DFT results

PBEsol gives Hf8Co4As3P [Cm] a mean atomic volume of 16.4 Å³/atom.

SevenNet-l3i5 (machine-learned potential) predicts that Mg4Au8Al3Si [Pm-3m] has a mean atomic volume of 17.2 Å³/atom.

rev-vdW-DF2 predicts that ordered Sn0.625Ge0.375O [P4mm] (biaxially strained by +2.4% in the (001) plane) has a mean atomic volume of 17.0 Å³/atom.

r2SCAN gives Mg3Cu3P4 [P-43m] a mean atomic volume of 17.7 Å³/atom.

HSEsol predicts that Ca2Ru3O8 [C2/m] (remark: doubtful: the cell isn't fully relaxed) has a mean atomic volume of 11.9 Å³/atom.

HSE06 predicts that NbRuMo4 [Cmmm] has a mean atomic volume of 15.4 Å³/atom.

rev-vdW-DF2 gives MnRuBr6 [C2/m] (biaxially strained by -1.6% in the (010) plane) a mean atomic volume of 25.6 Å³/atom.

GAM gives Pd2CuSn4 [R-3m] a mean atomic volume of 22.6 Å³/atom.

r2SCAN predicts that LuCu2Si [Cmcm] (biaxially strained by -1% in the (100) plane) has a mean atomic volume of 15.3 Å³/atom.

HSE06 predicts that Mo3Rh2Cu3 [R32] has a mean atomic volume of 13.8 Å³/atom.

PBEsol gives Fe5Ni2 [C2/m] a mean atomic volume of 11.0 Å³/atom.

r2SCAN+D3(BJ) predicts that Zr4N4BrClI2 [Fmm2] has a mean atomic volume of 22.5 Å³/atom.

r2SCAN predicts that BiNi2GaO6 [R3] (biaxially strained by -2.4% in the (11-20) plane) has a mean atomic volume of 10.3 Å³/atom.

MACE-MPA-0 (machine-learned potential) gives La2NiAl4Ge2 [I4/mmm] a mean atomic volume of 20.6 Å³/atom.

r2SCAN predicts that Fe4CoNi2 [Fmm2] has a mean atomic volume of 11.3 Å³/atom.

PBEsol predicts that LaScOSe2 [P4/nmm] has a mean atomic volume of 21.5 Å³/atom.

r2SCAN gives Li2HgSiSe4 [Pmn2_1] a mean atomic volume of 24.2 Å³/atom.

PBEsol gives Sc4As3S [Cmmm] a mean atomic volume of 19.1 Å³/atom.

optPBE-vdW gives RbBiSTe [R3m] a mean atomic volume of 34.4 Å³/atom.

PBEsol predicts that ordered Sn0.375Ge0.25Si0.375 [P3m1] (P = 3 GPa) has a mean atomic volume of 24.6 Å³/atom.

HSE06+D3 predicts that C2H8MgN2O4S2 [P2_1/c] (P = 2 GPa) has a mean atomic volume of 11.0 Å³/atom. Experimentally, C2H8MgN2O4S2 (P21/c) at ambient pressure has a volume of 12.83 Å³/atom (diffraction).

PET-MAD-S 1.6 (machine-learned potential) predicts that ordered BaIn2.5Al1.5 [P-4m2] has a mean atomic volume of 27.5 Å³/atom.

HSE12s gives V2CrMn3 [R-3m] a mean atomic volume of 11.4 Å³/atom.

PBEsol+U predicts that Rb2MnCl6 [Fm-3m] (moments aligned in the same direction) has a mean atomic volume of 26.3 Å³/atom. In the lab, Rb2MnCl6 (Fm-3m) shows a volume of 26.45 Å³/atom (diffraction).

PBEsol gives La2Pt2SiGe3 [Amm2] (uniaxially strained by +1.5% along [001]) a mean atomic volume of 20.4 Å³/atom.

MACE-MPA-0 (machine-learned potential) gives Be2Cd3Se4Te [Imm2] a mean atomic volume of 25.5 Å³/atom.

r2SCAN predicts that La2Ni2Au [Cmmm] has a mean atomic volume of 21.4 Å³/atom.

r2SCAN gives YSc3AlN5 [Imm2] a mean atomic volume of 11.6 Å³/atom.

r2SCAN gives ZnGa2AsPO7 [R3] a mean atomic volume of 13.5 Å³/atom.

HSE06 predicts that Ba4Zn2N2AsP [Pm] has a mean atomic volume of 25.6 Å³/atom.

PBEsol predicts that RbNaPo [P4/nmm] has a mean atomic volume of 38.8 Å³/atom.

SevenNet-0+D3(BJ) (machine-learned potential) predicts that YScO3 [Pnma] has a mean atomic volume of 12.3 Å³/atom.